First-principles data

Au2CuSbSe4 (I-42m, tetragonal), under an applied pressure of 0.5 GPa by PBEsol (remark: without LO-TO splitting) => highest Γ-point phonon frequency 203 cm^-1
Mg2MnI6 (C2/m, monoclinic), constrained to the Mg2CaI6 lattice by r²SCAN+rVV10 (remark: without LO-TO splitting) => highest Γ-point phonon frequency 236 cm^-1
Ba3BeN2S (P4/mmm, tetragonal) by PBEsol (remark: without LO-TO splitting) => highest Γ-point phonon frequency 1128 cm^-1
Pt2SiGe3 (P3m1), on the lattice of Sn2SiGe3 by PBEsol (remark: doubtful: a control may not isolate what it is meant to, or may not be quite as described; without LO-TO splitting) => highest Γ-point phonon frequency 349 cm^-1
Ta3In (P4/mmm), +2.4% biaxial strain in the (100) plane, other dimensions held by rev-vdW-DF2 (remark: without LO-TO splitting) => highest Γ-point phonon frequency 168 cm^-1
RbCN (Pmmn, orthorhombic) by PET-MAD-S 1.6+D3(BJ) (machine-learned potential) (remark: without LO-TO splitting) => highest Γ-point phonon frequency 2107 cm^-1
Na2TeI6 (P-31m, trigonal) by LDA (remark: without LO-TO splitting) => highest Γ-point phonon frequency 184 cm^-1
MgRh2CuB (P4/mmm, tetragonal) by HSE06 (remark: without LO-TO splitting) => highest Γ-point phonon frequency 644 cm^-1
4H-germanium by HSE06 (remark: without LO-TO splitting) => highest Γ-point phonon frequency 302 cm^-1 [lab value: Ge (Fd-3m): highest zone-centre phonon 301 cm⁻¹ (Raman spectroscopy)]
Ba2CrSbO6 (Fm-3m) by HSE06 (remark: without LO-TO splitting) => highest Γ-point phonon frequency 764 cm^-1
RuOF (P3m1) by rVV10 (remark: without LO-TO splitting) => highest Γ-point phonon frequency 502 cm^-1
CaLaAsSe (R3m, rhombohedral) by PBEsol (remark: without LO-TO splitting) => highest Γ-point phonon frequency 212 cm^-1
ordered ZnSe0.5Te0.5 (Pmn2_1, orthorhombic) by PET-OMAD-S (machine-learned potential) (remark: without LO-TO splitting) => highest Γ-point phonon frequency 214 cm^-1
GaAsSe4 (P-42c, tetragonal) by r²SCAN+D3(BJ) (remark: without LO-TO splitting) => highest Γ-point phonon frequency 317 cm^-1
Cs2SeF2Cl4 (I4/mmm, tetragonal), under uniaxial strain of +2.25% in the [110] direction, other dimensions fixed by HSE06 (remark: without LO-TO splitting) => highest Γ-point phonon frequency 473 cm^-1
CoPdNi4 (Cmmm, orthorhombic) by r2SCAN (remark: without LO-TO splitting) => highest Γ-point phonon frequency 275 cm^-1
SrInO6I (P312, trigonal), constrained to the RaInO6I lattice by B3LYP (remark: without LO-TO splitting) => highest Γ-point phonon frequency 644 cm^-1
InGaBP3 (P6_3mc, hexagonal), -3% biaxial strain parallel to (0001) by r2SCAN (remark: without LO-TO splitting) => highest Γ-point phonon frequency 698 cm^-1
YZrFeAl3 (R3m) by HSE06 (remark: doubtful; without LO-TO splitting) => highest Γ-point phonon frequency 409 cm^-1
MgPbHg2S4 (I-42m, tetragonal) by PET-OMAD-S (machine-learned potential) (remark: without LO-TO splitting) => highest Γ-point phonon frequency 326 cm^-1
ordered LiGaSe1.5Te0.5 (C2, monoclinic) by HSE06 (remark: without LO-TO splitting) => highest Γ-point phonon frequency 336 cm^-1
Cu2CdSiSeTe3 (Cm, monoclinic) by PBEsol (remark: without LO-TO splitting) => highest Γ-point phonon frequency 365 cm^-1
AuAlTe2 (I-42d), on the lattice of AuGaTe2 by MACE-MPA-0 (machine-learned potential) (remark: without LO-TO splitting) => highest Γ-point phonon frequency 281 cm^-1
ScInS3 (P2_1/m, monoclinic), ε_[010] = +1.5%, uniaxial by PET-OMat-S+D3(BJ) (machine-learned potential) (remark: without LO-TO splitting) => highest Γ-point phonon frequency 361 cm^-1
K2NiF4-type dibarium stannate, applied [001]–[100] shear of +3% by HSE06 (remark: without LO-TO splitting) => highest Γ-point phonon frequency 607 cm^-1
CaGaAlS4 (P4/nbm, tetragonal) by PBEsol (remark: without LO-TO splitting) => highest Γ-point phonon frequency 487 cm^-1
NbNi5 (F-43m), at 4 GPa by PET-OMat-S (machine-learned potential) (remark: without LO-TO splitting) => highest Γ-point phonon frequency 454 cm^-1
NaLiGeF6 (P312, trigonal) by r2SCAN (remark: without LO-TO splitting) => highest Γ-point phonon frequency 616 cm^-1
In3NAsSb (P3m1, trigonal) by PBEsol (remark: without LO-TO splitting) => highest Γ-point phonon frequency 483 cm^-1
SnHgS2 (P-3m1, trigonal) by PBEsol (remark: without LO-TO splitting) => highest Γ-point phonon frequency 340 cm^-1
Hg3ZnSe4 (R3m), +2% biaxial strain in the (11-20) plane by Stillinger-Weber (force field) (remark: without LO-TO splitting) => highest Γ-point phonon frequency 304 cm^-1
LiTiPtIn (F-43m) by PET-OMat-S (machine-learned potential) (remark: without LO-TO splitting) => highest Γ-point phonon frequency 374 cm^-1